Formula; Symmetry; Case; Method; Remark; Result; measured
Sr2FeVO6; I4/m; -; PBE+U; -; formation energy -2.67 eV per atom; -
GaScAlN3; Imm2; -; DFT-LDA; -; "density 5.354 g/cm³; mean distance to the nearest neighbour 2.053 Å; lattice constant a 2.978 Å; lattice constant b 4.307 Å; lattice constant c 8.883 Å; mean distance from the Ga site to its 6 nearest neighbours 2.119 Å"; -
LuFe2O4; C2/m; +2% biaxial strain parallel to (001); PW91; -; largest spin moment on one atom 3.648 μB; -
PbCrSn; C222; -; DFT (PBE); -; formation energy 0.27 eV per atom; -
WCo3PtNi3; P-4m2; ε_[110] = +1%, uniaxial; r2SCAN meta-GGA; -; volume 11.9 Å³ per atom; -
cubic GeTe; -; -; RPBE; -; volume 28.8 Å³ per atom; volume 27.27 Å³/atom (diffraction)
AuAg9InSn; P4mm; -; r2SCAN meta-GGA; -; volume 18.2 Å³ per atom; -
ordered Si0.5Sn0.5; P-6m2; -; r2SCAN meta-GGA; -; calculated smallest direct gap 0.396 eV; -
GeMn2O4; Fd-3m; -; SevenNet-l3i5 (machine-learned potential); not the ground state; volume 11.7 Å³ per atom; -
InBiPBr; -; isolated sheet, in-plane ε_xx = ε_yy = +4%; HSE06 hybrid DFT; doubtful; electron affinity 4.94 eV; -
In2AlAsSb2; F222; -1.5% biaxial strain parallel to (001); DFT (PBEsol); -; volume 23.5 Å³ per atom; -
Pb4Ge5C; R3m; -; PET-MAD-S 1.6 (machine-learned potential); -; lowest optical phonon at the zone centre (negative if imaginary) 17.01 cm⁻¹; -
CaO3; Pmm2; -; DFT (PBEsol); -; volume 10.7 Å³ per atom; -
PbSiP2; P3m1; -; HSE06 hybrid DFT; -; calculated smallest direct gap 1.617 eV; -
YScAuGa; P-43m; +1.6% biaxial strain parallel to (001); PET-OMAD-S (machine-learned potential); -; "energy relative to the unstrained cell 2.477 meV/atom; mean in-plane stress, positive in tension 1.236 GPa"; -
L12 LaSn3; Pm-3m; -; DFT (PBE); -; formation energy -0.58 eV per atom; formation enthalpy -242.8 kJ/mol (powder, direct calorimetry)
CoAl2CrO6; R3; -; PBE+U; -; largest spin moment on one atom 2.930 μB; -
Fe7Pt8Ni; Cmmm; -1% biaxial strain parallel to (001); DFT (PBEsol); -; magnetic moment 1.45 μB per atom; -
TiPtSSe3; P3m1; -; RPBE; -; density of states within about 0.2 eV of the Fermi level 0.309 states/eV per atom; -
RbKCd2F6; Fm-3m; -; SevenNet-l3i5 (machine-learned potential); -; "shear modulus (Hill average) 23.10 GPa; Young's modulus (Hill average) 60.91 GPa; elastic constant C11 106.2 GPa; elastic constant C12 30.80 GPa; elastic constant C44 16.45 GPa; Poisson's ratio (Hill average) 0.319"; -
FePtNi6; P4/mmm; +1.5% biaxial strain parallel to (001); DFT (PBEsol); -; "density of states within about 0.2 eV of the Fermi level 1.273 states/eV per atom; spin polarisation near the Fermi level -61.81 %; largest spin moment on one atom 2.804 μB; energy relative to the unstrained cell 3.975 meV/atom; mean in-plane stress, positive in tension 3.785 GPa"; -
Sr2ZnMoO6; Fm-3m; -1% biaxial strain in the (110) plane; PET-MAD-S 1.6 (machine-learned potential); -; "energy relative to the unstrained cell 2.146 meV/atom; mean in-plane stress, positive in tension -2.794 GPa"; -
Ge2BiSb3S8; C222; -; DFT (PBE); -; formation energy -0.16 eV per atom; -
ScTaO4; P21; -0.5% uniaxial strain along [100]; DFT (PBE); doubtful; hole mass (harmonic mean over directions) 3.247 m_e; -
CoGe; Pnma; -; MACE-MPA-0 (machine-learned potential); -; volume 13.2 Å³ per atom; -
SrLuAl4Ge4; P2/m; +2.4% biaxial strain parallel to (001); DFT (PBE); -; "longest distance from Al to its first shell of neighbours 2.636 Å; strain normal to the (001) plane -1.701 %"; -
Li5FeSi2O8; C2; -; PBE+U; -; largest spin moment on one atom 4.240 μB; -
Cr2ZrTiN4; Pmm2; +0.5% uniaxial strain along [010]; DFT (PBEsol); -; volume 9.6 Å³ per atom; -
ordered Cd0.25Hg0.25Zn0.5S; Cm; -3.6% (010) biaxial strain, out-of-plane dimension fixed; PBE0@PBE; -; calculated smallest direct gap 2.776 eV; -
TaVMo; P3m1; -; MACE-MPA-0 (machine-learned potential); -; "shear modulus (Hill average) 61.56 GPa; Young's modulus (Hill average) 170.2 GPa; elastic constant C11 300.9 GPa; elastic constant C12 197.1 GPa; elastic constant C13 213.4 GPa; elastic constant C33 332.8 GPa"; -
HfZrSnS6; P3m1; at 8 GPa; DFT (PBE); -; "lattice constant a 4.382 Å; lattice constant c 10.73 Å; density 5.406 g/cm³; mean distance to the nearest neighbour 2.580 Å; shortest distance from Sn to its first shell of neighbours 2.757 Å; longest distance from Sn to its first shell of neighbours 2.781 Å"; -
Fe2GaN; P21; +1% biaxial strain parallel to (010); PET-OMat-S (machine-learned potential); -; volume 11.2 Å³ per atom; -